| crystal | symmetry | system | method | remark | result | experiment |
|---|---|---|---|---|---|---|
| barium titanate (BaTiO3) | P63/mmc | keeping the BaCoO3 lattice | WC | - | calculated electronic band gap 0.87 eV | unstrained BaTiO3 (phase not stated): band gap 3.41 eV (polycrystal, thermal gap extrapolated to 0 K from high-temperature redox enthalpies, high-temperature equilibrium conductivity) |
| ScFe6Ge6 | P6/mmm | - | PBE | - | lattice parameter a 5.044 Å; unit cell dimension c 8.084 Å | a = 5.069, c = 8.077 Å (HfFe6Ge6 type) |
| nickel phosphorus triselenide (NiPSe3) | R3 | +1.5% (0001) biaxial strain | r2SCAN+rVV10 | - | lattice parameter a 6.232 Å; unit cell dimension c 19.50 Å; density 4.960 g/cc; mean nearest-neighbor separation 2.280 Å; shortest Ni–X distance (X in the first shell) 2.574 Å; first-shell Ni bond distance (max.) 2.575 Å | - |
| fluorite-type cobalt disilicide | Fm-3m | - | PET-OMat-S (machine-learned potential) | - | volume per atom 12.8 Å^3/atom | volume 12.87 Å³/atom (diffraction) |
| Sn2GeSiO8 | Pmmm | +2% (100) biaxial strain | MACE-MPA-0 (machine-learned potential) | - | ΔE vs. the undeformed cell 7.632 meV atom⁻¹; average of the two in-plane principal stresses (tension taken as positive) 5.434 GPa | - |
| Co6TiCdC2 | P4/mmm | - | PBEsol | doubtful | near-Fermi-level density of states (DOS, window half-width ≈ 0.2 eV) 0.532 states/eV per atom | - |
| Hf2SrBaO6 | Imm2 | - | r2SCAN | - | lattice parameter a 5.855 Å; unit cell dimension b 8.244 Å; unit cell dimension c 5.864 Å; density 7.955 g/cc; mean nearest-neighbor separation 2.194 Å; shortest Ba–X distance (X in the first shell) 2.689 Å | - |
| potassium cobalt fluoride (KCoF3) | P4/mmm | uniaxial strain ∥ [110]: -0.8% | PBEsol | - | volume per atom 13.0 Å^3/atom | unstrained KCoF3 (Pm-3m): volume 13.49 Å³/atom (diffraction) |
| BiSbSe3 | R3m | R3m order with 33% unlike pairs | PBE+D3(BJ) | - | lattice parameter a 4.084 Å; unit cell dimension c 28.19 Å; density 6.945 g/cc; mean nearest-neighbor separation 2.865 Å | - |
| tin disulfide (SnS2) | - | nanosheet | revPBE+D3(BJ) | - | electron affinity χ 4.26 eV | - |
| Ta2O5 | I4/mmm | - | HSE06 | - | calculated Eg (direct) 3.018 eV | Ta2O5 (Amm2): band gap 4.0 eV (powder, diffuse reflectance) |
| Cd3Hg3SeTe5 | Cm | - | PET-OMat-S (machine-learned potential) | without LO-TO splitting | highest Γ-point phonon frequency 148 cm-1 | - |
| Hg2CrO3 | C2/c | - | PBE+U | - | calculated k-mesh bandgap (can be wider than the actual bandgap, values under 0.1 eV given as 0) 0.19 eV | - |
| MgZrAgTl | F-43m | - | LDA | - | volume per atom 19.6 Å^3/atom | - |
| In3BiO6 | R3 | -1% (0001) biaxial strain | MACE-MPA-0 (machine-learned potential) | - | ΔE vs. the undeformed cell 2.152 meV atom⁻¹; average of the two in-plane principal stresses (tension taken as positive) -2.452 GPa | - |
| CdAg2SiSe4 | I-4 | - | MACE-MPA-0 (machine-learned potential) | - | lowest zone-center optical phonon frequency (negative if imaginary) 19.70 cm-1 | - |
| SnCdLi2S4 | Pmn21 | +1.2% (001) biaxial strain | r2SCAN | - | ε(0) 7.6 | - |
| α-PbO2-type titanium dioxide | - | uniaxial strain ∥ [001]: +0.5% | MACE-MPA-0 (machine-learned potential) | - | volume per atom 10.6 Å^3/atom | unstrained TiO2 (P42/mnm): volume 10.40 Å³/atom (diffraction) |
| V2CN | P4/mmm | -1.6% (110) biaxial strain | PET-OMat-S (machine-learned potential) | without LO-TO splitting | highest Γ-point phonon frequency 664 cm-1 | - |
| In4AuNi7 | P2/m | - | r2SCAN | - | volume per atom 14.0 Å^3/atom | - |
| AlGaNP | P3m1 | - | PET-OMAD-S+D3(BJ) (machine-learned potential) | - | lowest zone-center optical phonon frequency (negative if imaginary) 110.3 cm-1 | - |
| WTi | Cmmm | uniaxial strain ∥ [010]: +3% | PBE | without LO-TO splitting | highest Γ-point phonon frequency 226 cm-1 | - |
| AlGa2As3 | Imm2 | - | r2SCAN | - | first-shell Al bond distance (max.) 2.457 Å | - |
| TaCrS4 | Cmmm | uniaxial strain ∥ [010]: +0.75% | PBEsol | - | lattice parameter a 8.002 Å; unit cell dimension b 8.219 Å; unit cell dimension c 3.378 Å; density 5.400 g/cc; mean nearest-neighbor separation 2.345 Å; shortest Cr–X distance (X in the first shell) 2.292 Å | - |